monoclinic Co4B3 (C2/c), -0.5% uniaxial strain along [001] | GGA-PBE | near-Fermi-level density of states (DOS, window half-width ≈ 0.4 eV) 0.950 states/eV per atom | electron spin polarization in an energy window around E_F -24.19 % | highest spin magnetic moment among all atomic sites 0.319 μ_B | ΔE vs. the undeformed cell 0.154 meV/atom | tension-positive uniaxial stress -1.081 GPa
tetragonal iron(II) sulfide (P4/nmm) | GGA-PBEsol (remark: not the ground state; doubtful: it relaxed to a cell whose proportions differ from the given one's by over 8%) | volume per atom 13.3 Å3/atom [observed: volume 17.03 Å³/atom (298 K, diffraction)]
orthorhombic Re3B (Cmcm), -2.25% biaxial strain in the (001) plane, other dimensions held | r²SCAN | mean nearest-neighbour distance 2.191 Å | minimum first-shell distance around Re 2.178 Å | distance from Re to its farthest first-shell neighbor 2.204 Å
cubic perovskite SrTaO3 (Pm-3m) | GGA-PBE | G_VRH 80.89 GPa | Young's modulus E in the Hill approximation 211.6 GPa | C11 374.1 GPa | C12 88.39 GPa | C44 54.21 GPa | Poisson's ratio (Voigt–Reuss–Hill average) 0.308
Ta2O5 (Pmm2), +1.5% shear strain between [100] and [001] | GGA-PBEsol | theoretical band gap E_g 1.98 eV [observed: Ta2O5 (phase not stated): band gap 4.0 eV (n-type)]
monoclinic Hf2P3I3 (Pm), -1% biaxial strain in the (001) plane | rev-vdW-DF2 | volume per atom 29.9 Å3/atom
rhombohedral bismuth ferrite (R3c), +0.8% uniaxial strain along [0001] | PET-OMat-S (machine-learned potential) (remark: not the ground state) | volume per atom 13.0 Å3/atom [observed: unstrained BiFeO3 (R3c): volume 12.36 Å³/atom (296 K, diffraction)]
orthorhombic NbMoRuCo (Pmmm), -0.5% biaxial strain in the (100) plane | GGA-PBEsol | volume per atom 13.9 Å3/atom
BAl6PAs6 (Imm2) | GGA-PBE | direction-averaged hole mass m_h (harmonic mean) 0.282 mₑ
monoclinic Mg3CuZn2O6 (Cm) | GGA-PBEsol | volume per atom 11.8 Å3/atom
orthorhombic Ag6SnBi (Pmm2) | GGA-PBEsol | near-Fermi-level density of states (DOS, window half-width ≈ 0.2 eV) 0.261 states/eV per atom
hexagonal Li2AgF3 (P63/mcm) | GGA-PBE | bulk modulus K 57 GPa
Ni2Al5 (I4/mmm), -1.2% uniaxial strain along [110] | GGA-PBE (remark: doubtful) | ΔE vs. the undeformed cell 0.775 meV/atom
YPO4 (I41/amd), on the lattice of YAsO4 | HSE06@PBE | theoretical lowest direct bandgap 6.992 eV [observed: unstrained YPO4 (I41/amd): optical gap 8.55 eV (powder, 7 K, exciton peak in VUV luminescence excitation spectrum)]
Mg2CdGe3O6 (Cm) | revPBE | direction-averaged hole mass m_h (harmonic mean) 1.836 mₑ
rocksalt zirconium nitride, at 2.5 GPa | GGA-PBEsol (remark: without LO-TO splitting) | highest-frequency Γ mode without LO–TO splitting 509 cm^-1
orthorhombic Ba3ZrTi2O9 (Cmm2), +0.8% biaxial strain in the (100) plane | rigid-ion Morse (force field) (remark: doubtful) | volume per atom 13.6 Å3/atom
WTaN2 (P3m1) | GGA-PBEsol | theoretical band gap E_g 0.00 eV
vacancy-ordered double perovskite cesium tellurium chloride | HSE06@PBE | theoretical lowest direct bandgap 3.637 eV
GaBNSb (Pmm2) | PET-MAD-S 1.6 (machine-learned potential) | formation energy per atom -0.04 eV per atom
CrB-type vanadium monoboride (Cmcm), +0.75% biaxial strain in the (001) plane | WC | theoretical band gap E_g 0.00 eV [observed: unstrained VB (Cmcm): band gap 0 eV (metallic, no gap)]
orthorhombic hafnium oxide (Pca21), -1.6% uniaxial strain along [010] | vdW-DF | ΔE vs. the undeformed cell 2.833 meV/atom | tension-positive uniaxial stress -4.828 GPa
tetragonal Ni6GaAl (P4/mmm), +2% biaxial strain in the (001) plane | GGA-PBEsol | volume per atom 11.1 Å3/atom
WMoSe4, two-dimensional crystal | GGA-PBE | unit-cell edge length a 3.319 Å | unit-cell parameter b 5.750 Å | mean nearest-neighbour distance 2.543 Å | separation of the outermost nuclei along the surface normal 3.349 Å